DFT results

monoclinic MoO2 [P21/c] / vdW-DF-cx / spin magnetic moment μS on the molybdenum atom: 0.00 μ_B
Ba2GaSe4 [P2_1/c, monoclinic] / vdW-DF3-opt2 / E_form: -1.47 eV/atom
Tl2BiP2S7 [C2/c] / r2SCAN+D4 / E_form: -0.49 eV/atom
LiCa3OsO6 [R-3c, rhombohedral] / revPBE / a-axis length: 9.432 Å / c: 10.932 Å; vs observed: a = 9.274, c = 10.78 Å (290 K, diffraction)
EuCdGeSe4 [Ama2] / vdW-DF3-opt2 (remark: in its own antiferromagnetic order) / magnetic moment: 0.00 μ_B/atom
ordered Mg0.75Cd0.25 [P6_3/mmc, hexagonal] / r2SCAN+D4 / average volume per atom: 21.2 Å³/atom
Ti5Si3 [P6_3/mcm, hexagonal] / revTPSS / bulk modulus K: 151 GPa; vs observed: bulk modulus 140 GPa (single crystal, Hill average of elastic constants measured by resonance)
Sc5Ge3 [P63/mcm] / HSE06+D3 / a-axis length: 7.815 Å / c: 5.763 Å; vs observed: a = 7.94, c = 5.88 Å (hexagonal)
OsO4 [C2/c] / optB86b-vdW / average volume per atom: 15.9 Å³/atom; vs observed: OsO4 (C2): volume 16.43 Å³/atom (diffraction)
Ce3Pd3Bi4 [I-43d] / BEEF-vdW / longitudinal sound velocity: 3.27 km/s / speed of sound (shear): 1.70 km/s / Debye temperature TD: 190 K
RuO2 [P42/mnm] / DFT (LDA) (remark: without LO-TO splitting) / highest phonon wavenumber at q = 0 (without LO–TO splitting): 740 cm⁻¹; vs observed: highest zone-centre phonon 716 cm⁻¹ (rutile, single crystal, B2g, highest of Raman-active modes only, Raman scattering)
Ca3Fe2Si3O12 [Ia-3d] / hybrid DFT (HSE06) / C33: 281 GPa / C44: 82.2 GPa / C66: 82.2 GPa; vs observed: C44 85 GPa (andradite, garnet, single crystal, 298 K, 96 mol% andradite)
EuO [Fm-3m, cubic] / B3LYP / a-axis length: 5.179 Å; vs observed: a = 5.144 Å (diffraction)
UN [Fm-3m, cubic] / vdW-DF3-opt2 / spin magnetic moment μS on the uranium atom: 1.04 μ_B; vs observed: ordered moment 0.75 μB (rocksalt, for U, neutron diffraction)
Ba2SmInTe5 [Cmc2_1, orthorhombic] / HSE06, corrected for spin-orbit coupling (remark: 4f levels left out) / computed minimum direct energy gap: 1.19 eV
TlAsSe2 [P2_1/c, monoclinic] / LAK (remark: it relaxed far from the starting structure) / a-axis length: 6.559 Å / cell parameter along the b axis: 25.094 Å / c: 13.244 Å / ∠(a, c): 109.28 degrees